DFT results

CuGa2PSe2 [I-4m2] / HSE06 hybrid DFT / bulk modulus 72 GPa
ZrMgLi2Se2S2 [P2/m] / PET-MAD-S 1.6 (machine-learned potential) / energy of formation -1.6 eV per atom
SrAgZn2In [Imm2], (100) surface, 8.6 Å film / GGA-PBEsol / density of states within about 0.2 eV of the Fermi level 0.601 states/eV per atom
IrRuMnGe(110) slab [F-43m], t_film = 8.5 Å / HSE06 hybrid DFT / calculated band gap 0.0 eV
InCu2Mg [P63/mmc], Au_Cu center, 1 of 12 replaced / r²SCAN+rVV10 / density of states within about 0.4 eV of the Fermi level 0.263 states/eV per atom
ZrS2Br2 [P-1], sheet, 4 layers / HSE06+D3(BJ) (remark: doubtful: the cell may not be fully relaxed) / calculated smallest direct gap 2.333 eV / hole mass (harmonic mean over directions) 2.388 m_e
PtPdCu2 [Fm-3m], (110) surface, 8.4 Å film / r2SCAN meta-GGA / mean distance to the nearest neighbour 2.558 Å / distance between the film's outermost nuclei 6.379 Å / shortest distance between two atoms 2.541 Å
Cu13Au2 [P-1], Pd_Au center, 1 of 4 replaced / SevenNet-l3i5 (machine-learned potential) / substitution energy -0.4 eV
Pb2SSe(110) slab [I41/amd], t_film = 4.2 Å / HISS+SOC / electron affinity 3.4 eV
PVS4 [P-1], v_V× center, 36-atom supercell, referenced to the pure elements / r²SCAN+D3(BJ) (remark: doubtful: it includes the strain energy of another functional's geometry) / defect formation energy 6.6 eV
2H-WSe2, Ni_W center, 1 of 18 replaced / BEEF-vdW (remark: doubtful: the moment doesn't fit the electron count, so bands are partly filled on this k-mesh) / calculated widest gap near the Fermi level 0.468 eV / calculated gap between filled and empty levels 0.000 eV [expt.: undoped WSe2 (P63/mmc): band gap 1.23 eV]
VTiCSi [Pmm2], v_Ti× center (4-fold site), simulation box of 32 atoms / r2SCAN meta-GGA / mean outward shift of the defect site's first shell of neighbours 0.181 Å / largest shift of a host atom 0.203 Å